DFT results

r²SCAN+rVV10 gives thallium antimony telluride (TlSbTe2) (No. 166) a B0 of 36 GPa.
r²SCAN gives MnHf3N3 (P4/nmm) a B0 of 233 GPa.
r²SCAN predicts that Mn2AlGe (I4/mmm) has a B0 of 105 GPa.
r²SCAN predicts that TiFeCoSi (No. 216) has a B0 of 210 GPa.
r²SCAN predicts that Zr3Nb2Sn2Si (No. 42) has a B0 of 137 GPa.
r²SCAN predicts that LuAlO2F2 (C2/c) has a B0 of 156 GPa.
r²SCAN+U predicts that MnFe3O2(PO4)2 (No. 5) has a B0 of 155 GPa.
r²SCAN predicts that strontium zirconate (SrZrO3) (No. 74) has a B0 of 160 GPa. Measurements on SrZrO3 (Pnma) find a bulk modulus of 157 GPa (powder, quoted from McKnight et al. and Knight and Bull).
r²SCAN+U predicts that Mg3MnFe4Mo4O16 (No. 12) has a B0 of 176 GPa.
r²SCAN predicts that CoNiPd4Si3 (Amm2) has a B0 of 172 GPa.
r²SCAN gives CaAl2O4 (P63) a B0 of 85 GPa.
GGA-PBEsol gives ZrTi3Mn8 (No. 156) a B0 of 232 GPa.
r²SCAN gives CrWN2 (No. 166) a B0 of 278 GPa.
r²SCAN predicts that LaNiRhAl5 (No. 44) has a B0 of 100 GPa.
r²SCAN+U gives FeTiSiO5 (No. 9) a B0 of 144 GPa.
r²SCAN predicts that RbKBa5MgFe4W2O19 (No. 186) has a B0 of 100 GPa.
r²SCAN+rVV10 gives AlSi2C2N (No. 36) a B0 of 223 GPa.
r²SCAN predicts that Zr9CoPd9Pb8Bi (No. 157) has a B0 of 118 GPa.
r²SCAN predicts that NiMoN2 (No. 38) has a B0 of 299 GPa.
r²SCAN predicts that YAl(BO3)2 (No. 176) has a B0 of 181 GPa.
r²SCAN+U predicts that Cu3FeRh4O9 (No. 160) has a B0 of 194 GPa.
r²SCAN gives Li14Rh3Be2H11 (I4mm) a B0 of 48 GPa.
r²SCAN gives ZrTaNb4Mn9Sn5 (No. 82) a B0 of 113 GPa.
r²SCAN+D4 predicts that Bi2AsSe3 (No. 164) has a B0 of 35 GPa.